A15 Nb<sub>3</sub>Pb; AM05; cell length a: 5.301 Å [experiment: a = 5.333 Å (diffraction)]
beta-FeB [Pnma]; optB88-vdW; spin moment per Fe atom: 1.20 μ_B [experiment: ordered moment = 1.1 μB (for Fe, 4 K, magnetisation)]
MnP-type NiSi [Pnma]; HSEsol; formation enthalpy: -0.60 eV/atom [experiment: formation enthalpy = -89.9 kJ/mol (298 K)]
Th<sub>2</sub>S<sub>3</sub> [No. 62]; vdW-DF-cx; volume: 22.7 Å³/atom [experiment: volume = 23.61 Å³/atom (diffraction)]
Rh<sub>2</sub>FeSn [No. 139]; PBE+D3; cell length a: 4.100 Å; lattice constant c: 7.028 Å [experiment: a = 4.15, c = 6.91 Å]
CaTi2O4-type MgCr<sub>2</sub>O<sub>4</sub>; vdW-DF2 (remark: in its own antiferromagnetic order); magnetization M: 0.00 μ_B/atom
mullite-type PbAlO(BO<sub>3</sub>); r²SCAN; bulk modulus B: 87 GPa
CdSnP<sub>2</sub> chalcopyrite; revPBE+D3; cell length a: 5.883 Å; lattice constant c: 11.486 Å [experiment: a = 5.902, c = 11.514 Å (chalcopyrite)]
Cu<sub>3</sub>Mg(OH)<sub>6</sub>Cl<sub>2</sub> [No. 164]; r²SCAN; cell length a: 6.227 Å; lattice constant c: 5.778 Å [experiment: a = 6.273, c = 5.747 Å (293 K, diffraction)]
Cs<sub>2</sub>Ba<sub>3</sub>(P<sub>2</sub>O<sub>7</sub>)<sub>2</sub> [No. 19]; HSE06; cell length a: 9.000 Å; unit-cell parameter b: 9.757 Å; lattice constant c: 18.828 Å [experiment: a = 9.017, b = 9.606, c = 18.689 Å (296 K, diffraction, on the paper's own axes)]
2-MnP4 [P-1]; vdW-DF2; formation enthalpy: -0.22 eV/atom
molybdite (MoO<sub>3</sub>); r2SCAN0 (remark: without LO-TO splitting); maximum zone-center phonon frequency (no LO-TO splitting): 1124 1/cm [experiment: highest zone-centre phonon = 1000 cm⁻¹ (298 K, b_u Mo-O1 stretch, infrared spectroscopy)]
BaMn2P2 [I4/mmm]; PBE+U; spin moment per Mn atom: 4.20 μ_B [experiment: ordered moment = 4.2 μB (ThCr2Si2-type tetragonal, powder, for Mn, neutron diffraction)]
Cr<sub>2</sub>O<sub>3</sub> [No. 167]; vdW-DF2; isotropic shear modulus: 100 GPa; aggregate Young's modulus: 257 GPa; isotropic Poisson's ratio: 0.279; C<sub>11</sub>: 307 GPa; C<sub>12</sub>: 119 GPa; C<sub>13</sub>: 147 GPa [experiment: shear modulus = 130 GPa (α-alumina structure, polycrystal, 300 K), Young's modulus = 283 GPa (bulk oxide), Poisson's ratio = 0.266 (isotropic average of measured elastic constants), C11 = 374 GPa (eskolaite, 298 K), C12 = 148 GPa (single crystal), C13 = 175 GPa (single crystal)]
α-Li<sub>2</sub>O; r²SCAN; volume: 8.0 Å³/atom [experiment: volume = 8.18 Å³/atom (diffraction)]
LuNiC<sub>2</sub> [No. 38]; LAK; formation enthalpy: -0.26 eV/atom
rutile FeF<sub>2</sub> [No. 136]; r2SCAN+D4 (remark: in its own antiferromagnetic order); magnetization M: 0.00 μ_B/atom [experiment: FeF2 (amorphous): saturation moment per atom = 1.3 μB (film, approximate; saturated at high field, below 21 K, magnetization)]
Tl<sub>2</sub>Te [No. 15]; PBE+D3; volume: 33.0 Å³/atom [experiment: volume = 32.68 Å³/atom (293 K, diffraction)]
perovskite TbScO<sub>3</sub>; MS2; cell length a: 5.695 Å; unit-cell parameter b: 7.919 Å; lattice constant c: 5.423 Å [experiment: a = 5.729, b = 7.917, c = 5.465 Å (diffraction, on the paper's own axes)]
Bi<sub>2</sub>CdS<sub>4</sub> [No. 12]; LAK; formation enthalpy: -0.54 eV/atom
Cs2Sb [Pnma], on the r2SCAN+rVV10 structure; DD-RSH-CAM with spin-orbit coupling; calculated E<sub>g</sub> (direct): 1.19 eV
orthorhombic PdSe<sub>2</sub> [No. 61]; PBE0 (remark: without LO-TO splitting); maximum zone-center phonon frequency (no LO-TO splitting): 286 1/cm [experiment: highest zone-centre phonon = 271.5 cm⁻¹ (orthorhombic puckered pentagonal layered, 300 K, Raman)]
Ti2AlN [P63/mmc]; revPBE+D3; isotropic shear modulus: 136 GPa; aggregate Young's modulus: 325 GPa; isotropic Poisson's ratio: 0.190; C<sub>11</sub>: 348 GPa; C<sub>12</sub>: 75.9 GPa; C<sub>13</sub>: 99.8 GPa [experiment: shear modulus = 112 GPa (ultrasonic pulse echo), Young's modulus = 286 GPa (MAX phase, hexagonal), Poisson's ratio = 0.18 (MAX phase, hexagonal)]
BaV2O6·H2O [P212121]; vdW-DF-cx; isotropic shear modulus: 18.0 GPa; aggregate Young's modulus: 45.8 GPa; isotropic Poisson's ratio: 0.274; C<sub>11</sub>: 62.2 GPa; C<sub>12</sub>: 30.0 GPa; C<sub>13</sub>: 22.8 GPa
K<sub>2</sub>AgIn<sub>3</sub>Se<sub>6</sub> [No. 15], cell and ions relaxed in r2SCAN+rVV10; CAM-B3LYP; calculated band gap: 4.61 eV
VCl<sub>3</sub> [No. 148]; optB88-vdW; formation enthalpy: -1.51 eV/atom [experiment: formation enthalpy = -143 kcal/mol (298 K)]
Ti<sub>2</sub>GeC MAX phase; r²SCAN; isotropic shear modulus: 114 GPa; aggregate Young's modulus: 279 GPa; isotropic Poisson's ratio: 0.221; C<sub>11</sub>: 305 GPa; C<sub>12</sub>: 82.6 GPa; C<sub>13</sub>: 102 GPa
MnI2 [P-3m1]; RPBE; cell length a: 4.241 Å; lattice constant c: 8.663 Å [experiment: a = 4.16, c = 6.82 Å (CdI2 type)]
diamond (C); r2SCANh; cell length a: 3.552 Å [experiment: a = 3.567 Å (diamond, 298 K, recovered after high-pressure laser heating, powder XRD)]
Li<sub>3</sub>NiCoMnO<sub>6</sub> [No. 5]; r2SCAN+rVV10 (remark: with HSE06's ε∞); highest vibrational frequency at Γ including longitudinal-transverse optical splitting: 710 1/cm
KEuGeS4 [P21]; HSEsol; magnetization M: 0.86 μ_B/atom
rhombohedral BiFeO3 [R3c]; r2SCAN+D4; cell length a: 5.564 Å; lattice constant c: 13.786 Å [experiment: a = 5.578, c = 13.868 Å (rhombohedrally distorted perovskite, hexagonal setting)]